Calculations on rock-salt cadmium oxide with DFT-r2SCAN yield an atomic volume of 13.2 Å^3/atom. In the lab, it shows a volume of 12.94 Å³/atom (diffraction). Calculations on AlGaS2Se (space group Cmc2_1) (under biaxial strain of +1.6% in the (010) plane) with rev-vdW-DF2 yield an atomic volume of 21.2 Å^3/atom. Calculations on HfTi2N3 (space group C2/m) (under biaxial strain of -0.5% in the (010) plane) with PET-OMat-S (machine-learned potential) yield a strain energy per atom of 0.898 meV atom⁻¹ and an avg. in-plane stress (+ = tension) of -2.775 GPa. Calculations on B2PAs (space group P3m1) (+1.2% biaxial strain in the (0001) plane) with GW (G0W0@PBE) yield a computed band gap E_g of 1.61 eV. Calculations on CaTiP2O8 (space group C2/m) with DFT-PBEsol yield a strong-absorption onset (α = 10 μm⁻¹) of 3.155 eV, a R at 589 nm of 13.32 %, an index of refraction n for 589 nm light of 2.150, an Im(ñ) at 589 nm of 0.000, an index of refraction n for 193 nm light of 1.713 and an Im(ñ) at 193 nm of 0.411. With DFT-r2SCAN, we obtain for Ta3SnGe5 (space group C2) an atomic volume of 16.8 Å^3/atom. With BEEF-vdW, we obtain for YSeH (space group P-6m2) an enthalpy of formation of -1.43 eV atom⁻¹. Calculations on BiPTe (space group Pnma) with DFT-r2SCAN yield a ρ_calc of 6.814 g/cm3, an average nearest-neighbor distance ⟨d_NN⟩ of 2.689 Å, an a-axis length of 8.599 Å, a lattice parameter b of 3.940 Å, a c-axis length of 10.57 Å and an average P-site bond length (3 nearest neighbors) of 2.503 Å.